Calculations on K2MoBr5 [P4/mmm] with r2SCAN+rVV10 yield a largest atomic magnetic moment of 2.08 μB, a J_s of 0.00 T and an energy of the lowest non-ferromagnetic order relative to the ferromagnetic state of -61 meV per magnetic atom.
Calculations on ZrFe4P2 [P42/mnm] with DFT (PBEsol) (remark: the magnetic order is undecided) yield a largest atomic magnetic moment of 0.26 μB, a J_s of 0.14 T, a magnitude of the spin polarisation P at the Fermi energy of 10 % and an energy of the lowest non-ferromagnetic order relative to the ferromagnetic state of 2 meV per magnetic atom.
With r2SCAN meta-GGA, we obtain for U3ON2 [C2/m] a largest atomic magnetic moment of 1.65 μB and an energy of the lowest non-ferromagnetic order relative to the ferromagnetic state of -24 meV per magnetic atom.
With DFT (PBE), we obtain for CsVBr3 [P63/mmc] a largest atomic magnetic moment of 2.39 μB, a J_s of 0.00 T and an energy of the lowest non-ferromagnetic order relative to the ferromagnetic state of -147 meV per magnetic atom. Measurements on it find an ordered moment of 1.87 μB (for V, neutron diffraction).
Calculations on KBa2Mn2Bi5 [Cmcm] with r2SCAN meta-GGA yield a largest atomic magnetic moment of 4.35 μB, a J_s of 0.00 T, a magnitude of the spin polarisation P at the Fermi energy of 0.0 % and an energy of the lowest non-ferromagnetic order relative to the ferromagnetic state of -239 meV per magnetic atom.
With r2SCAN meta-GGA, we obtain for SrNiIr [Imma] a largest atomic magnetic moment of 0.30 μB, a J_s of 0.07 T, a magnitude of the spin polarisation P at the Fermi energy of 4 % and an energy of the lowest non-ferromagnetic order relative to the ferromagnetic state of 5 meV per magnetic atom.
Calculations on La2Mn7O10 [I-4m2] with r2SCAN+U (remark: the magnetic order is undecided) yield a largest atomic magnetic moment of 4.09 μB, a J_s of 0.22 T and an energy of the lowest non-ferromagnetic order relative to the ferromagnetic state of -106 meV per magnetic atom.
Calculations on La2FeVO6 [P-1] with r2SCAN+U (remark: the magnetic order is undecided) yield a largest atomic magnetic moment of 3.43 μB, a J_s of 0.00 T and an energy of the lowest non-ferromagnetic order relative to the ferromagnetic state of -13 meV per magnetic atom.
With r2SCAN+rVV10, we obtain for Cs4K2Ni2O7 [C2/m] a largest atomic magnetic moment of 1.87 μB, a J_s of 0.00 T and an energy of the lowest non-ferromagnetic order relative to the ferromagnetic state of -140 meV per magnetic atom.
Calculations on Ta2TcRh [Fm-3m] with r2SCAN meta-GGA yield a largest atomic magnetic moment of 0.50 μB, a J_s of 0.00 T, a magnitude of the spin polarisation P at the Fermi energy of 0.0 % and an energy of the lowest non-ferromagnetic order relative to the ferromagnetic state of -15 meV per magnetic atom.
With r2SCAN+U, we obtain for LiNi2O4 [Imma] a largest atomic magnetic moment of 1.85 μB, a J_s of 0.54 T, a magnitude of the spin polarisation P at the Fermi energy of 100 % and an energy of the lowest non-ferromagnetic order relative to the ferromagnetic state of 38 meV per magnetic atom.
Calculations on Zn3FeInO6 [R3m] with r2SCAN+U yield a largest atomic magnetic moment of 3.79 μB, a J_s of 0.00 T and an energy of the lowest non-ferromagnetic order relative to the ferromagnetic state of -210 meV per magnetic atom.
Calculations on MnPSe3 [R-3] with r2SCAN+rVV10 yield a largest atomic magnetic moment of 4.38 μB, a J_s of 0.00 T and an energy of the lowest non-ferromagnetic order relative to the ferromagnetic state of -45 meV per magnetic atom. Measurements on it find an ordered moment of 4.74 μB (for Mn, 4.2 K, neutron powder diffraction).
Calculations on ZnFeO2 [Pna2_1] with PBE+U yield a largest atomic magnetic moment of 3.26 μB, a J_s of 0.00 T and an energy of the lowest non-ferromagnetic order relative to the ferromagnetic state of -36 meV per magnetic atom.
With r2SCAN meta-GGA, we obtain for L21 TiMnCo2 a largest atomic magnetic moment of 3.35 μB, a J_s of 1.17 T, a magnitude of the spin polarisation P at the Fermi energy of 84 % and an energy of the lowest non-ferromagnetic order relative to the ferromagnetic state of 122 meV per magnetic atom.
With r2SCAN+U, we obtain for Sm2Mo2O7 [I4_1/a] (remark: 4f moments left out) a largest atomic magnetic moment of 1.16 μB, a J_s of 0.33 T and an energy of the lowest non-ferromagnetic order relative to the ferromagnetic state of 21 meV per magnetic atom.